crystal & symmetry & case & functional & result & observed \\
\hline
hexagonal rubidium graphite & No. 191 & - & PBE & cell volume per atom 13.6 Å^3/atom & - \\
orthorhombic CaAg & No. 63 & (100) facet, 4.0 Å film & PBEsol & computed E_gap 0.00 eV & - \\
LaCo2Ge2 & I4/mmm & - & revPBE & DOS within ~0.2 eV of EF 0.991 states/eV per atom & - \\
M-yttrium niobate & - & - & SevenNet-0 (machine-learned potential) & cell volume per atom 12.8 Å^3/atom & volume 12.22 Å³/atom (diffraction) \\
tetragonal tungsten(VI) oxide & No. 130 & (100) facet, 7.9 Å film & r2SCAN & CBM depth below vacuum 6.46 eV & WO3 (P21/c): electron affinity 6.4 eV \\
SnSiGe2 & P-4m2 & - & PBE & calculated density 4.720 g cm⁻³; average nearest-neighbor distance 2.516 Å; average bond length from Si to its 4 closest atoms 2.473 Å; average bond length from Sn to its 4 closest atoms 2.643 Å & - \\
hexagonal Sc2AgTiN4 & No. 187 & neutral antisite titanium on the silver sublattice (TiAg), 32-atom cell & WC & DOS within ~0.4 eV of EF 0.165 states/eV per atom & - \\
tetragonal NaHg2SI & No. 123 & - & HSE06 & computed E_gap 0.00 eV & - \\
cubic perovskite RbMgF3 & Pm-3m & neutral Rb vacancy, 40-atom cell, from the pure elements & r²SCAN+rVV10 & formation enthalpy 7.58 eV & - \\
cubic vanadium monoboride & No. 225 & (110) facet, 10.6 Å film & LDA & E_vac − EF 4.53 eV & - \\
Bi6Sb2AsPO8Cl2 & P1 & - & PBE & calculated density 7.707 g cm⁻³; average nearest-neighbor distance 2.351 Å; lattice parameter a 6.683 Å; lattice parameter b 7.761 Å; unit cell dimension c 8.896 Å; average bond length from P to its 4 closest atoms 2.916 Å & - \\
rhombohedral Ga3AlP3As & No. 160 & (11-20) facet, 9.7 Å film & SCAN & IP 5.52 eV & - \\